Computed values

r2SCAN-L predicts that TiPdGe [P-62m] has a volume of 15.8 Å³/atom. Experiment gives it a volume of 15.52 Å³/atom (293 K, diffraction).
GFN1-xTB (tight binding) gives NiAs-type AlP [P63/mmc] (at 2 GPa) a volume of 17.2 Å³/atom.